We ran PET-OMat-S (machine-learned potential) on LaPt₃B (space group P4mm) and found that its elastic constant C44 is 51.51 GPa, its Poisson's ratio νH in the Hill approximation is 0.349, its polycrystalline longitudinal elastic wave velocity vl is 4.024 km s⁻¹, its speed of sound (shear waves, polycrystal) is 1.935 km s⁻¹ and its θD from the mean sound velocity is 251.9 K. We ran SevenNet-0 (machine-learned potential) on Be₃Zn₃Se₅Te (space group P3m1) and found that its elastic constant C44 is 20.90 GPa, its Poisson's ratio νH in the Hill approximation is 0.325, its polycrystalline longitudinal elastic wave velocity vl is 4.470 km s⁻¹, its speed of sound (shear waves, polycrystal) is 2.274 km s⁻¹ and its θD from the mean sound velocity is 273.1 K. We ran PET-OMAD-S (machine-learned potential) on Pd₂S₃ (space group R3̄) and found that its elastic constant C44 is 25.30 GPa, its Poisson's ratio νH in the Hill approximation is 0.324, its polycrystalline longitudinal elastic wave velocity vl is 4.256 km s⁻¹, its speed of sound (shear waves, polycrystal) is 2.171 km s⁻¹ and its θD from the mean sound velocity is 277.1 K. We ran MACE-MPA-0 (machine-learned potential) on MgP₂O₆ (space group P3̄1m) and found that its elastic constant C44 is 61.11 GPa, its Poisson's ratio νH in the Hill approximation is 0.236, its polycrystalline longitudinal elastic wave velocity vl is 8.934 km s⁻¹, its speed of sound (shear waves, polycrystal) is 5.249 km s⁻¹ and its θD from the mean sound velocity is 837.2 K. We ran SevenNet-0 (machine-learned potential) on YSc₇N₈ (space group R3̄m) and found that its elastic constant C44 is 95.92 GPa, its Poisson's ratio νH in the Hill approximation is 0.273, its polycrystalline longitudinal elastic wave velocity vl is 8.393 km s⁻¹, its speed of sound (shear waves, polycrystal) is 4.693 km s⁻¹ and its θD from the mean sound velocity is 680.7 K. When ScCuZnAl (space group F4̄3m) is calculated with PBEsol, the elastic constant C44 is 76.51 GPa, the Poisson's ratio νH in the Hill approximation is 0.290, the polycrystalline longitudinal elastic wave velocity vl is 5.643 km s⁻¹, the speed of sound (shear waves, polycrystal) is 3.070 km s⁻¹ and the θD from the mean sound velocity is 413.3 K. When ScPd₅Al₄ (space group P4/mmm) is calculated with PET-OMat-S (machine-learned potential), the elastic constant C44 is 66.56 GPa, the Poisson's ratio νH in the Hill approximation is 0.349, the polycrystalline longitudinal elastic wave velocity vl is 5.153 km s⁻¹, the speed of sound (shear waves, polycrystal) is 2.481 km s⁻¹ and the θD from the mean sound velocity is 334.9 K. We ran PBEsol on RuAl2 (space group Fm-3m) (on the lattice of PtAl2) and found that its elastic constant C44 is 41.10 GPa, its Poisson's ratio νH in the Hill approximation is 0.339, its polycrystalline longitudinal elastic wave velocity vl is 5.769 km s⁻¹, its speed of sound (shear waves, polycrystal) is 2.849 km s⁻¹ and its θD from the mean sound velocity is 369.9 K. Experiment gives unstrained RuAl2 (orthorhombic TiSi2 type, Fddd) a Debye temperature of 520 K (ceramic, from elastic constants, ultrasonic pulse echo). We ran PET-MAD-S 1.6 (machine-learned potential) on Cs₂ScAlF₄Cl₄ (space group I4/mmm) and found that its elastic constant C44 is 23.94 GPa, its Poisson's ratio νH in the Hill approximation is 0.258, its polycrystalline longitudinal elastic wave velocity vl is 5.026 km s⁻¹, its speed of sound (shear waves, polycrystal) is 2.871 km s⁻¹ and its θD from the mean sound velocity is 336.5 K. When Co₃Pt₄Cu₅ (space group P3m1) is calculated with EAM (force field), the elastic constant C44 is 42.64 GPa, the Poisson's ratio νH in the Hill approximation is 0.368, the polycrystalline longitudinal elastic wave velocity vl is 4.033 km s⁻¹, the speed of sound (shear waves, polycrystal) is 1.842 km s⁻¹ and the θD from the mean sound velocity is 264.6 K. We ran PET-OMat-S (machine-learned potential) on NiCu₂Sn₄ (space group R3̄m) and found that its elastic constant C44 is 30.91 GPa, its Poisson's ratio νH in the Hill approximation is 0.348, its polycrystalline longitudinal elastic wave velocity vl is 3.811 km s⁻¹, its speed of sound (shear waves, polycrystal) is 1.840 km s⁻¹ and its θD from the mean sound velocity is 227.1 K. When Co₂MgSi (space group Fm3̄m) is calculated with HSEsol, the elastic constant C44 is 141.8 GPa, the Poisson's ratio νH in the Hill approximation is 0.222, the polycrystalline longitudinal elastic wave velocity vl is 7.716 km s⁻¹, the speed of sound (shear waves, polycrystal) is 4.613 km s⁻¹ and the θD from the mean sound velocity is 687.5 K.